Relaxed structures from a DFT study of Pt on Li's site in LiNbO3 (R3c)

They can include metastable forms and reference structures, such as a clean host or a free molecule. Learned potentials proposed many of the starting structures, and made any amorphous part.

A periodic cell (Li15Nb16O48Pt, charge +6, net moment 3 μB), relaxed in HSE06 with forces of up to 0.14 eV/Å left:
80
Lattice="-5.1376 -8.8986 0 -10.2753 0 0 -5.1376 -2.9662 -9.2559" pbc="T T T"
Pt -5.135 -2.965 -8.983
Nb -17.785 -10.286 -8.573
Nb -13.017 -10.259 -8.567
Nb -15.431 -6.145 -8.568
Nb -10.272 -5.929 -8.514
O -9.386 -10.651 -7.731
O -12.203 -8.892 -7.659
O -9.232 -7.224 -7.665
O -11.917 -6.195 -7.671
O -6.752 -6.113 -7.664
O -9.675 -4.386 -7.663
O -14.8 -4.339 -7.729
O -11.869 -2.782 -7.665
O -6.632 -2.806 -7.727
O -14.521 -10.573 -7.623
O -17.304 -8.83 -7.623
O -14.412 -7.29 -7.619
Li -10.285 -8.851 -7.03
Li -12.795 -4.465 -7.039
Li -7.744 -4.48 -7.033
Li -15.409 -8.899 -6.784
Nb -12.857 -7.378 -6.201
Nb -7.727 -7.44 -6.203
Nb -10.246 -2.968 -6.201
Nb -5.135 -2.964 -6.037
O -16.017 -10.352 -5.337
O -10.965 -10.341 -5.289
O -13.855 -8.695 -5.339
O -8.743 -8.719 -5.345
O -16.372 -7.651 -5.332
O -11.199 -7.619 -5.312
O -13.46 -5.862 -5.344
O -8.347 -5.88 -5.319
O -11.278 -4.296 -5.321
O -6.098 -4.323 -5.279
O -8.627 -3.21 -5.342
O -13.751 -3.12 -5.281
Li -12.933 -10.383 -4.753
Li -10.274 -5.934 -4.761
Li -17.937 -10.296 -4.741
Li -15.363 -6.006 -4.746
Nb -10.392 -8.817 -3.955
Nb -7.717 -4.586 -3.958
Nb -12.712 -4.382 -3.956
Nb -15.407 -8.896 -3.903
O -11.941 -9.077 -2.965
O -6.781 -9.124 -3.036
O -14.78 -7.363 -3.033
O -9.668 -7.371 -3.005
O -6.718 -5.797 -2.963
O -11.826 -5.733 -3.001
O -9.327 -4.689 -3
O -4.169 -4.614 -3.026
O -7.042 -2.974 -3.029
O -12.163 -2.914 -2.967
O -9.261 -1.316 -3.034
O -4.194 -1.305 -3.025
Li -7.731 -7.452 -2.476
Li -12.858 -7.37 -2.47
Li -10.229 -2.968 -2.463
Li -5.132 -2.965 -2.323
Nb -4.983 -5.758 -1.783
Nb -7.635 -1.701 -1.782
Nb -2.793 -1.431 -1.78
Nb -10.273 -5.93 -1.691
O -8.269 -8.828 -0.723
O -11.298 -7.252 -0.726
O -13.788 -6.222 -0.717
O -8.623 -6.158 -0.719
O -10.904 -4.384 -0.723
O -5.734 -4.445 -0.72
O -8.772 -2.74 -0.72
O -3.568 -2.746 -0.728
O -6.118 -1.717 -0.719
O -13.729 -8.915 -0.638
O -5.963 -7.434 -0.637
O -11.132 -1.449 -0.635
Li -7.616 -4.405 -0.018
Li -2.65 -4.391 -0.024
Li -5.147 -0.093 -0.024

A periodic cell (Li15Nb16O48Pt, charge +5, net moment 2 μB), relaxed in HSE06 with forces of up to 0.17 eV/Å left:
80
Lattice="-5.1376 -8.8986 0 -10.2753 0 0 -5.1376 -2.9662 -9.2559" pbc="T T T"
Pt -5.128 -2.964 -9.01
Nb -17.795 -10.281 -8.571
Nb -12.952 -10.239 -8.603
Nb -15.431 -6.125 -8.577
Nb -10.269 -5.927 -8.521
O -9.395 -10.622 -7.759
O -6.612 -2.805 -7.751
O -9.235 -7.228 -7.667
O -11.915 -6.181 -7.669
O -6.756 -6.111 -7.679
O -9.67 -4.395 -7.658
O -14.792 -4.34 -7.743
O -11.863 -2.776 -7.678
O -14.456 -10.599 -7.641
O -12.217 -8.858 -7.649
O -17.294 -8.83 -7.623
O -14.419 -7.269 -7.62
Li -10.287 -8.859 -7.038
Li -12.791 -4.457 -7.012
Li -7.737 -4.463 -7.035
Li -15.383 -8.914 -6.798
Nb -12.848 -7.38 -6.198
Nb -7.72 -7.434 -6.205
Nb -10.25 -2.977 -6.203
Nb -5.132 -2.96 -6.067
O -16.015 -10.34 -5.362
O -10.959 -10.336 -5.304
O -13.852 -8.694 -5.342
O -8.733 -8.721 -5.35
O -16.368 -7.636 -5.329
O -11.195 -7.615 -5.305
O -13.467 -5.863 -5.348
O -8.352 -5.877 -5.328
O -11.292 -4.272 -5.318
O -6.102 -4.311 -5.297
O -8.622 -3.205 -5.342
O -13.761 -3.125 -5.28
Li -12.928 -10.382 -4.754
Li -17.93 -10.311 -4.721
Li -15.359 -5.992 -4.678
Li -10.29 -5.912 -4.747
Nb -7.721 -4.584 -3.963
Nb -15.411 -8.902 -3.902
Nb -10.376 -8.818 -3.946
Nb -12.778 -4.402 -3.911
O -6.793 -9.149 -3.055
O -11.937 -9.072 -2.97
O -14.779 -7.39 -3.024
O -9.642 -7.379 -2.996
O -6.717 -5.784 -2.987
O -11.809 -5.748 -3.008
O -9.33 -4.685 -3.006
O -4.172 -4.698 -3.003
O -7.034 -2.969 -3.035
O -12.183 -2.931 -2.96
O -9.258 -1.329 -3.043
O -4.202 -1.319 -3.038
Li -12.862 -7.359 -2.462
Li -10.249 -2.97 -2.464
Li -7.66 -7.457 -2.395
Li -5.114 -3.028 -2.327
Nb -7.635 -1.699 -1.781
Nb -2.799 -1.416 -1.759
Nb -10.273 -5.931 -1.691
Nb -5.051 -5.872 -1.656
O -13.745 -8.909 -0.652
O -8.341 -8.849 -0.726
O -6.038 -7.377 -0.681
O -11.29 -7.251 -0.722
O -13.754 -6.2 -0.719
O -8.623 -6.131 -0.719
O -10.902 -4.38 -0.729
O -5.74 -4.438 -0.719
O -3.573 -2.753 -0.73
O -8.758 -2.75 -0.728
O -6.123 -1.704 -0.717
O -11.15 -1.434 -0.655
Li -7.622 -4.389 -0.01
Li -2.646 -4.387 -0.04
Li -5.143 -0.079 -0.003

A periodic cell (Li15Nb16O48Pt, charge +4, net moment 1 μB), relaxed in HSE06 with forces of up to 0.35 eV/Å left:
80
Lattice="-5.1376 -8.8986 0 -10.2753 0 0 -5.1376 -2.9662 -9.2559" pbc="T T T"
Li -10.261 -3.041 -9.252
Pt -5.129 -2.988 -9.031
Nb -17.813 -10.344 -8.603
Nb -12.944 -10.242 -8.608
Nb -15.426 -6.117 -8.574
Nb -10.272 -5.932 -8.524
O -9.406 -10.642 -7.772
O -14.762 -4.362 -7.759
O -6.621 -2.813 -7.758
O -12.207 -8.858 -7.656
O -9.246 -7.228 -7.665
O -11.919 -6.178 -7.671
O -6.758 -6.125 -7.685
O -9.662 -4.401 -7.661
O -11.832 -2.782 -7.662
O -14.444 -10.6 -7.646
O -17.348 -8.872 -7.642
O -14.422 -7.278 -7.626
Li -10.271 -8.873 -7.028
Li -12.799 -4.455 -7.016
Li -7.733 -4.467 -7.007
Li -15.41 -8.925 -6.815
Nb -12.843 -7.387 -6.197
Nb -7.727 -7.422 -6.203
Nb -10.255 -2.984 -6.2
Nb -5.127 -2.962 -6.086
O -16.015 -10.345 -5.362
O -8.736 -8.726 -5.355
O -16.361 -7.644 -5.353
O -13.469 -5.868 -5.353
O -10.948 -10.342 -5.32
O -13.845 -8.703 -5.344
O -11.193 -7.611 -5.312
O -8.331 -5.881 -5.325
O -11.284 -4.279 -5.316
O -6.102 -4.302 -5.302
O -8.618 -3.202 -5.349
O -13.756 -3.132 -5.296
Li -12.913 -10.386 -4.681
Li -17.932 -10.316 -4.713
Li -15.376 -5.987 -4.66
Li -10.264 -5.91 -4.731
Nb -15.412 -8.895 -3.908
Nb -10.356 -8.825 -3.945
Nb -7.702 -4.504 -3.921
Nb -12.796 -4.415 -3.904
O -6.798 -9.14 -3.066
O -14.791 -7.366 -3.05
O -11.92 -9.083 -2.997
O -9.638 -7.378 -3.002
O -11.828 -5.762 -3.003
O -6.718 -5.758 -2.989
O -9.346 -4.691 -3.014
O -4.181 -4.676 -3.019
O -12.18 -2.935 -2.97
O -7.096 -2.928 -3.012
O -9.275 -1.313 -3.039
O -4.187 -1.322 -3.041
Li -12.896 -7.418 -2.392
Li -7.652 -7.44 -2.4
Li -10.241 -2.959 -2.444
Li -5.168 -3.003 -2.325
Nb -10.279 -5.924 -1.697
Nb -7.697 -1.582 -1.661
Nb -2.778 -1.424 -1.749
Nb -5.054 -5.882 -1.64
O -13.641 -8.884 -0.694
O -8.34 -8.847 -0.734
O -6.037 -7.362 -0.707
O -11.276 -7.26 -0.726
O -13.751 -6.149 -0.725
O -8.627 -6.132 -0.723
O -10.909 -4.388 -0.728
O -5.744 -4.426 -0.721
O -8.757 -2.793 -0.736
O -3.563 -2.755 -0.725
O -6.112 -1.703 -0.713
O -11.147 -1.445 -0.676
Li -7.629 -4.389 -0.03
Li -2.638 -4.408 -0.022

A periodic cell (Li15Nb16O48Pt, charge +3), relaxed in HSE06:
80
Lattice="-5.1376 -8.8986 0 -10.2753 0 0 -5.1376 -2.9662 -9.2559" pbc="T T T"
Pt -5.136 -2.965 -9.02
Nb -17.826 -10.343 -8.603
Nb -12.943 -10.266 -8.601
Nb -15.458 -6.076 -8.599
Nb -10.273 -5.929 -8.531
O -9.391 -10.612 -7.759
O -14.764 -4.355 -7.758
O -6.664 -2.83 -7.755
O -14.46 -10.591 -7.651
O -12.214 -8.861 -7.664
O -9.252 -7.231 -7.668
O -11.914 -6.173 -7.672
O -6.772 -6.148 -7.671
O -9.659 -4.397 -7.667
O -11.837 -2.786 -7.668
O -17.347 -8.874 -7.646
O -14.428 -7.231 -7.646
Li -10.275 -8.87 -7.004
Li -12.811 -4.46 -7.008
Li -7.73 -4.467 -7.005
Li -15.409 -8.899 -6.837
Nb -12.833 -7.39 -6.199
Nb -7.73 -7.414 -6.199
Nb -10.263 -2.983 -6.199
Nb -5.136 -2.964 -6.108
O -16.027 -10.347 -5.361
O -13.854 -8.705 -5.362
O -8.737 -8.733 -5.361
O -16.364 -7.641 -5.353
O -13.473 -5.865 -5.359
O -8.622 -3.196 -5.353
O -10.942 -10.347 -5.323
O -11.205 -7.624 -5.317
O -8.341 -5.883 -5.327
O -11.282 -4.284 -5.327
O -6.11 -4.303 -5.316
O -13.766 -3.139 -5.314
Li -12.898 -10.373 -4.663
Li -17.946 -10.329 -4.663
Li -15.384 -5.982 -4.661
Li -10.272 -5.929 -4.714
Nb -15.409 -8.895 -3.912
Nb -10.305 -8.878 -3.907
Nb -7.702 -4.482 -3.909
Nb -12.808 -4.426 -3.909
O -6.78 -9.129 -3.063
O -14.784 -7.363 -3.057
O -9.259 -1.311 -3.057
O -11.907 -9.099 -3.004
O -9.639 -7.365 -3.012
O -11.833 -5.763 -3.011
O -6.722 -5.761 -2.994
O -9.349 -4.671 -3.013
O -4.191 -4.671 -3.027
O -12.197 -2.938 -2.999
O -7.079 -2.932 -3.025
O -4.139 -1.298 -3.023
Li -7.665 -7.451 -2.389
Li -12.887 -7.43 -2.389
Li -10.263 -2.916 -2.388
Li -5.134 -2.964 -2.321
Nb -10.273 -5.925 -1.692
Nb -5.066 -5.881 -1.645
Nb -7.704 -1.564 -1.645
Nb -2.643 -1.441 -1.644
O -13.609 -8.891 -0.713
O -8.349 -8.833 -0.746
O -11.278 -7.257 -0.732
O -6.045 -7.341 -0.715
O -13.756 -6.149 -0.735
O -8.629 -6.134 -0.723
O -10.921 -4.399 -0.729
O -5.752 -4.426 -0.722
O -8.727 -2.81 -0.744
O -3.571 -2.766 -0.725
O -6.101 -1.704 -0.715
O -11.174 -1.563 -0.711
Li -7.647 -4.394 -0.02
Li -2.639 -4.42 -0.018
Li -5.122 -0.07 -0.02

A periodic cell (Li15Nb16O48Pt, charge +2, net moment 1 μB), relaxed in HSE06 with forces of up to 0.18 eV/Å left:
80
Lattice="-5.1376 -8.8986 0 -10.2753 0 0 -5.1376 -2.9662 -9.2559" pbc="T T T"
Pt -5.116 -2.992 -9.057
Nb -17.847 -10.347 -8.598
Nb -12.913 -10.296 -8.588
Nb -15.395 -6.025 -8.515
Nb -10.27 -5.941 -8.532
O -6.671 -2.853 -7.755
O -14.466 -10.603 -7.657
O -9.374 -10.627 -7.748
O -14.414 -7.306 -7.653
O -9.255 -7.243 -7.664
O -11.91 -6.188 -7.664
O -6.765 -6.166 -7.671
O -9.659 -4.407 -7.664
O -11.843 -2.794 -7.665
O -17.341 -8.88 -7.641
O -12.196 -8.887 -7.647
O -14.711 -4.526 -7.54
Li -10.264 -8.892 -6.98
Li -12.778 -4.482 -6.959
Li -7.722 -4.469 -7.001
Li -15.402 -8.918 -6.863
Nb -12.833 -7.411 -6.198
Nb -7.717 -7.413 -6.204
Nb -10.273 -2.98 -6.21
Nb -5.12 -2.976 -6.136
O -16.033 -10.349 -5.358
O -8.723 -8.734 -5.359
O -8.631 -3.187 -5.355
O -10.923 -10.356 -5.334
O -13.848 -8.726 -5.347
O -16.358 -7.636 -5.344
O -11.202 -7.638 -5.32
O -13.462 -5.897 -5.337
O -8.348 -5.887 -5.339
O -11.288 -4.287 -5.34
O -6.133 -4.284 -5.321
O -13.764 -3.138 -5.296
Li -12.873 -10.379 -4.664
Li -17.949 -10.337 -4.656
Li -15.396 -5.954 -4.658
Li -10.281 -5.936 -4.688
Nb -15.401 -8.897 -3.903
Nb -10.284 -8.877 -3.901
Nb -7.718 -4.47 -3.923
Nb -12.817 -4.433 -3.9
O -6.775 -9.128 -3.053
O -11.901 -9.114 -3.009
O -14.783 -7.367 -3.04
O -9.633 -7.377 -3.015
O -11.842 -5.772 -3.014
O -6.714 -5.742 -3.043
O -9.358 -4.674 -3.017
O -4.199 -4.657 -3.047
O -12.189 -2.945 -2.995
O -7.08 -2.933 -3.027
O -9.264 -1.319 -3.042
O -4.129 -1.308 -3.025
Li -12.869 -7.426 -2.387
Li -7.661 -7.422 -2.368
Li -5.129 -2.971 -2.333
Li -10.271 -2.919 -2.328
Nb -10.286 -5.899 -1.651
Nb -5.099 -5.88 -1.632
Nb -7.684 -1.566 -1.641
Nb -2.626 -1.457 -1.632
O -6.198 -7.169 -0.79
O -13.563 -8.904 -0.728
O -8.35 -8.848 -0.739
O -11.29 -7.264 -0.732
O -13.775 -6.155 -0.716
O -8.666 -6.134 -0.693
O -10.918 -4.411 -0.715
O -5.75 -4.378 -0.736
O -8.717 -2.814 -0.719
O -3.56 -2.775 -0.715
O -6.088 -1.694 -0.71
O -11.17 -1.625 -0.73
Li -7.657 -4.421 -0.014
Li -2.595 -4.414 -0.009
Li -5.121 -0.05 -0.017

A periodic cell (Li15Nb16O48Pt, charge +1), relaxed in HSE06 with forces of up to 0.17 eV/Å left:
80
Lattice="-5.1376 -8.8986 0 -10.2753 0 0 -5.1376 -2.9662 -9.2559" pbc="T T T"
Li -7.697 -7.357 -9.252
Pt -15.395 -3.077 -9.054
Nb -17.873 -10.349 -8.617
Nb -12.856 -10.345 -8.598
Nb -10.27 -5.945 -8.542
Nb -15.338 -5.892 -8.447
O -9.389 -10.664 -7.756
O -6.685 -2.913 -7.753
O -14.453 -10.617 -7.681
O -17.358 -8.883 -7.652
O -14.373 -7.322 -7.684
O -9.251 -7.24 -7.675
O -11.894 -6.189 -7.652
O -6.75 -6.156 -7.673
O -9.659 -4.407 -7.671
O -11.857 -2.793 -7.668
O -12.169 -8.929 -7.647
O -14.649 -4.746 -7.186
Li -10.259 -8.906 -6.957
Li -7.73 -4.476 -6.985
Li -15.387 -8.908 -6.936
Li -12.72 -4.494 -6.904
Nb -12.856 -7.43 -6.224
Nb -7.702 -7.401 -6.22
Nb -10.279 -2.959 -6.236
Nb -5.087 -3 -6.168
O -16.041 -10.336 -5.374
O -13.85 -8.75 -5.354
O -8.703 -8.725 -5.365
O -16.348 -7.62 -5.354
O -8.361 -5.88 -5.357
O -11.29 -4.275 -5.355
O -8.649 -3.17 -5.355
O -10.895 -10.373 -5.347
O -11.194 -7.673 -5.349
O -13.408 -5.956 -5.268
O -6.174 -4.24 -5.312
O -13.749 -3.118 -5.274
Li -12.843 -10.383 -4.675
Li -17.953 -10.328 -4.66
Li -10.299 -5.954 -4.681
Li -15.403 -5.916 -4.702
Nb -15.394 -8.894 -3.906
Nb -10.287 -8.868 -3.922
Nb -7.736 -4.451 -3.942
Nb -12.81 -4.428 -3.895
O -6.771 -9.119 -3.064
O -6.71 -5.724 -3.105
O -4.204 -4.629 -3.067
O -11.907 -9.121 -3.021
O -14.787 -7.365 -3.037
O -9.64 -7.383 -3.036
O -11.852 -5.768 -3.012
O -9.369 -4.671 -3.01
O -12.166 -2.941 -2.991
O -7.096 -2.926 -3.021
O -9.276 -1.317 -3.037
O -4.118 -1.306 -3.032
Li -12.866 -7.411 -2.393
Li -7.677 -7.397 -2.389
Li -5.133 -2.958 -2.351
Li -10.275 -2.927 -2.278
Nb -5.131 -5.857 -1.653
Nb -2.623 -1.461 -1.65
Nb -10.297 -5.866 -1.615
Nb -7.677 -1.553 -1.637
O -6.336 -6.999 -0.863
O -8.344 -8.852 -0.755
O -5.749 -4.32 -0.761
O -13.576 -8.924 -0.724
O -11.331 -7.276 -0.744
O -13.82 -6.162 -0.705
O -8.727 -6.143 -0.651
O -10.929 -4.422 -0.695
O -8.703 -2.807 -0.692
O -3.546 -2.77 -0.718
O -11.165 -1.678 -0.739
O -6.078 -1.665 -0.714
Li -7.696 -4.446 -0.004
Li -5.111 -0.02 -0.022

A periodic cell (Li15Nb16O48Pt, net moment 1 μB), relaxed in HSE06 with forces of up to 0.11 eV/Å left:
80
Lattice="-5.1376 -8.8986 0 -10.2753 0 0 -5.1376 -2.9662 -9.2559" pbc="T T T"
Li -12.835 -7.466 -9.227
Nb -17.957 -10.331 -8.568
Nb -12.872 -10.406 -8.5
Nb -15.4 -5.905 -8.532
Nb -10.261 -5.945 -8.521
O -9.362 -10.546 -7.667
O -14.409 -7.235 -7.655
O -11.907 -6.155 -7.658
O -6.765 -6.152 -7.66
O -14.532 -10.578 -7.647
O -17.324 -8.851 -7.629
O -12.216 -8.878 -7.643
O -9.268 -7.241 -7.628
O -14.76 -4.432 -7.61
O -9.659 -4.411 -7.643
O -11.854 -2.739 -7.64
O -6.801 -2.792 -7.538
Li -15.398 -8.882 -6.96
Li -12.833 -4.431 -6.977
Li -10.295 -8.881 -6.915
Li -7.722 -4.47 -6.946
Nb -12.855 -7.411 -6.225
Nb -7.687 -7.424 -6.223
Nb -5.153 -2.97 -6.238
Nb -10.28 -2.945 -6.224
O -13.849 -8.736 -5.351
O -11.302 -4.269 -5.364
O -16.054 -10.339 -5.313
O -10.883 -10.338 -5.34
O -8.693 -8.719 -5.336
O -16.345 -7.624 -5.328
O -11.215 -7.633 -5.337
O -13.489 -5.904 -5.343
O -8.335 -5.881 -5.346
O -6.139 -4.276 -5.349
O -13.793 -3.174 -5.336
O -8.663 -3.168 -5.326
Li -12.82 -10.38 -4.691
Li -10.299 -5.936 -4.641
Li -5.139 -5.921 -4.643
Li -2.582 -1.484 -4.623
Nb -15.399 -8.917 -3.907
Nb -10.264 -8.892 -3.907
Nb -7.711 -4.49 -3.939
Nb -12.833 -4.434 -3.936
O -14.732 -7.375 -3.064
O -11.838 -5.751 -3.077
O -6.673 -5.739 -3.069
O -7.031 -2.944 -3.051
O -11.893 -9.131 -3.036
O -6.756 -9.101 -3.011
O -9.633 -7.375 -3.024
O -9.331 -4.669 -3.024
O -4.214 -4.677 -3.028
O -12.222 -2.932 -3.038
O -9.259 -1.321 -3.017
O -4.117 -1.307 -3.029
Li -12.755 -7.417 -2.417
Li -7.704 -7.387 -2.377
Li -5.082 -2.977 -2.352
Li -10.299 -2.979 -2.315
Nb -7.634 -1.624 -1.655
Nb -10.292 -5.901 -1.589
Nb -5.044 -5.901 -1.606
Nb -2.587 -1.477 -1.578
O -6.465 -7.088 -0.832
O -8.378 -8.892 -0.669
O -11.308 -7.244 -0.738
O -13.659 -5.965 -0.725
O -10.928 -4.383 -0.732
O -5.744 -4.446 -0.681
O -8.691 -2.836 -0.725
O -3.566 -2.804 -0.706
O -6.023 -1.751 -0.738
O -11.226 -1.748 -0.726
O -13.293 -8.982 -0.648
Pt -15.191 -8.318 -0.567
O -8.752 -6.104 -0.628
Li -10.314 -8.895 -0.021
Li -12.795 -4.371 -0.001

A periodic cell (Li15Nb16O48Pt, charge -1), relaxed in HSE06:
80
Lattice="-5.1376 -8.8986 0 -10.2753 0 0 -5.1376 -2.9662 -9.2559" pbc="T T T"
Li -15.491 -11.838 -9.238
Li -12.819 -7.47 -9.239
Li -17.902 -7.357 -9.245
Nb -18.142 -10.376 -8.596
Nb -12.848 -10.411 -8.506
Nb -10.267 -5.96 -8.529
Nb -15.403 -5.878 -8.523
O -14.517 -10.582 -7.659
O -17.372 -8.831 -7.659
O -14.418 -7.225 -7.652
O -11.919 -6.164 -7.678
O -6.761 -6.123 -7.654
O -9.677 -4.416 -7.664
O -11.874 -2.717 -7.657
O -12.209 -8.878 -7.645
O -9.288 -7.241 -7.611
O -14.754 -4.406 -7.605
O -6.775 -2.778 -7.521
O -9.287 -10.466 -7.397
Li -15.433 -8.899 -6.981
Li -12.824 -4.425 -6.96
Li -10.309 -8.852 -6.857
Li -7.747 -4.464 -6.926
Nb -7.668 -7.49 -6.26
Nb -12.862 -7.415 -6.23
Nb -10.316 -2.92 -6.247
Nb -5.147 -2.946 -6.202
O -13.845 -8.735 -5.359
O -13.463 -5.885 -5.366
O -8.32 -5.897 -5.361
O -11.304 -4.262 -5.373
O -8.679 -3.191 -5.355
O -16.035 -10.32 -5.31
O -10.926 -10.347 -5.278
O -8.699 -8.706 -5.299
O -16.341 -7.652 -5.339
O -11.216 -7.638 -5.336
O -6.126 -4.283 -5.331
O -13.792 -3.184 -5.292
Li -7.734 -1.507 -4.697
Li -17.97 -10.372 -4.626
Li -15.398 -5.934 -4.644
Li -10.293 -5.932 -4.646
Nb -7.728 -4.537 -3.974
Nb -15.383 -8.875 -3.857
Nb -10.269 -8.891 -3.889
Nb -12.827 -4.432 -3.925
O -14.671 -7.26 -3.231
O -11.819 -5.755 -3.076
O -6.667 -5.746 -3.066
O -7.042 -2.956 -3.062
O -9.239 -1.336 -3.07
O -11.901 -9.112 -3.021
O -6.776 -9.092 -3.034
O -9.629 -7.377 -3.01
O -9.329 -4.672 -3.034
O -4.185 -4.66 -3.013
O -12.203 -2.92 -3.036
O -4.129 -1.315 -3.01
Li -12.736 -7.403 -2.405
Li -7.713 -7.38 -2.383
Li -10.295 -2.991 -2.314
Li -5.094 -3.023 -2.336
Nb -7.625 -1.649 -1.689
Nb -5.027 -5.958 -1.617
Nb -10.3 -5.916 -1.555
Nb -2.59 -1.486 -1.58
O -6.475 -7.124 -0.848
O -6.031 -1.765 -0.754
O -13.288 -8.966 -0.683
O -8.377 -8.907 -0.66
Pt -15.194 -8.355 -0.701
O -11.293 -7.233 -0.733
O -13.618 -5.944 -0.733
O -5.721 -4.476 -0.681
O -10.915 -4.371 -0.718
O -8.697 -2.817 -0.725
O -3.557 -2.81 -0.702
O -11.223 -1.746 -0.733
O -8.73 -6.1 -0.623

A periodic cell (Li15Nb16O48Pt, charge -2, net moment 1 μB), relaxed in HSE06:
80
Lattice="-5.1376 -8.8986 0 -10.2753 0 0 -5.1376 -2.9662 -9.2559" pbc="T T T"
Li -17.894 -7.349 -9.25
Li -15.494 -11.82 -9.243
Nb -18.115 -10.373 -8.647
Nb -15.363 -5.904 -8.582
Nb -12.848 -10.399 -8.51
Nb -10.262 -5.954 -8.528
O -14.512 -10.571 -7.658
O -14.406 -7.24 -7.654
O -11.917 -6.154 -7.679
O -9.658 -4.421 -7.658
O -11.845 -2.722 -7.668
O -17.378 -8.856 -7.62
O -12.195 -8.875 -7.648
O -9.292 -7.246 -7.623
O -6.765 -6.138 -7.647
O -14.796 -4.426 -7.559
O -6.782 -2.771 -7.53
O -9.287 -10.487 -7.415
Li -15.432 -8.903 -6.961
Li -12.833 -4.42 -6.982
Li -10.281 -8.858 -6.862
Li -7.724 -4.463 -6.931
Nb -7.624 -7.456 -6.308
Nb -10.322 -2.917 -6.25
Nb -5.109 -2.941 -6.256
Nb -12.866 -7.411 -6.232
O -13.841 -8.737 -5.357
O -13.468 -5.88 -5.372
O -11.299 -4.263 -5.373
O -8.685 -3.18 -5.356
O -16.033 -10.315 -5.309
O -10.928 -10.334 -5.28
O -8.713 -8.668 -5.28
O -16.325 -7.648 -5.33
O -11.228 -7.622 -5.334
O -8.345 -5.903 -5.35
O -6.146 -4.233 -5.296
O -13.772 -3.18 -5.3
Li -15.4 -5.917 -4.651
Li -7.724 -1.51 -4.704
Li -7.688 -10.34 -4.641
Li -10.28 -5.934 -4.63
Nb -10.238 -8.919 -3.952
Nb -7.704 -4.555 -4.017
Nb -12.828 -4.417 -3.93
Nb -15.379 -8.863 -3.846
O -14.644 -7.253 -3.234
O -11.833 -5.75 -3.085
O -6.643 -5.768 -3.082
O -9.243 -1.331 -3.075
O -11.904 -9.128 -3.012
O -6.783 -9.09 -3.042
O -9.663 -7.389 -2.983
O -9.338 -4.674 -3.019
O -4.184 -4.649 -3.014
O -7.075 -2.999 -2.995
O -12.191 -2.917 -3.034
O -4.124 -1.331 -3.017
Li -12.709 -7.399 -2.436
Li -7.727 -7.378 -2.41
Li -10.259 -2.997 -2.316
Li -5.111 -3.029 -2.334
Nb -7.577 -1.606 -1.727
Nb -5.042 -5.957 -1.626
Nb -10.271 -5.908 -1.603
Nb -2.599 -1.481 -1.584
O -6.495 -7.121 -0.868
O -8.389 -8.904 -0.663
Pt -15.211 -8.347 -0.71
O -11.318 -7.202 -0.729
O -13.632 -5.927 -0.728
O -5.728 -4.474 -0.686
O -10.921 -4.371 -0.718
O -8.72 -2.758 -0.688
O -3.557 -2.814 -0.704
O -6.01 -1.755 -0.745
O -11.243 -1.732 -0.728
O -13.321 -8.988 -0.626
O -8.73 -6.094 -0.622
Li -7.688 -4.471 -0.008

A periodic cell (Li15Nb16O48Pt, charge +7, net moment 4 μB), relaxed in HSE06 with forces of up to 0.15 eV/Å left:
80
Lattice="-5.1376 -8.8986 0 -10.2753 0 0 -5.1376 -2.9662 -9.2559" pbc="T T T"
Pt -5.141 -2.956 -8.981
Nb -17.783 -10.295 -8.558
Nb -15.425 -6.127 -8.578
Nb -10.303 -6.029 -8.581
Nb -13.033 -10.263 -8.543
O -9.389 -10.651 -7.727
O -12.21 -8.889 -7.659
O -9.235 -7.238 -7.669
O -11.898 -6.181 -7.663
O -6.743 -6.145 -7.669
O -9.614 -4.399 -7.706
O -14.805 -4.328 -7.732
O -11.852 -2.804 -7.688
O -6.634 -2.804 -7.721
O -14.544 -10.535 -7.561
O -17.289 -8.855 -7.594
O -14.382 -7.259 -7.627
Li -12.844 -4.455 -7.052
Li -7.647 -4.515 -7.063
Li -10.3 -8.879 -7.017
Li -15.357 -8.81 -6.831
Nb -10.156 -3.167 -6.368
Nb -7.734 -7.462 -6.2
Nb -12.858 -7.375 -6.187
Nb -5.143 -2.956 -6.034
O -8.628 -3.226 -5.362
O -16.115 -10.413 -5.27
O -10.98 -10.341 -5.274
O -13.88 -8.686 -5.342
O -8.753 -8.724 -5.341
O -16.36 -7.715 -5.329
O -11.196 -7.618 -5.307
O -13.452 -5.852 -5.34
O -8.324 -5.898 -5.311
O -11.255 -4.277 -5.327
O -6.102 -4.329 -5.282
O -13.759 -3.122 -5.277
Li -12.962 -10.382 -4.785
Li -15.359 -5.988 -4.798
Li -7.753 -10.297 -4.686
Li -10.263 -5.948 -4.705
Nb -12.704 -4.358 -3.956
Nb -15.4 -8.836 -3.856
Nb -10.414 -8.809 -3.946
Nb -7.697 -4.603 -3.945
O -9.287 -1.327 -3.077
O -11.962 -9.068 -2.959
O -6.764 -9.09 -2.997
O -9.678 -7.368 -2.993
O -14.736 -7.335 -2.986
O -6.698 -5.807 -2.951
O -11.825 -5.713 -3.003
O -9.321 -4.701 -3
O -4.155 -4.595 -3.005
O -7.049 -2.979 -3.035
O -12.152 -2.879 -2.992
O -4.185 -1.285 -3.022
Li -7.76 -7.439 -2.457
Li -12.812 -7.343 -2.451
Li -10.223 -2.987 -2.485
Li -5.131 -2.935 -2.358
Nb -4.95 -5.753 -1.779
Nb -7.647 -1.697 -1.795
Nb -2.792 -1.415 -1.765
Nb -10.275 -5.92 -1.681
O -8.283 -8.822 -0.7
O -11.317 -7.247 -0.729
O -13.794 -6.191 -0.687
O -8.634 -6.16 -0.694
O -10.907 -4.375 -0.724
O -5.753 -4.431 -0.7
O -8.788 -2.727 -0.734
O -3.56 -2.749 -0.739
O -6.131 -1.728 -0.737
O -13.743 -8.91 -0.634
O -5.965 -7.417 -0.614
O -11.143 -1.44 -0.614
Li -5.178 -0.089 -0.117
Li -7.645 -4.425 -0.019
Li -2.61 -4.364 -0.03
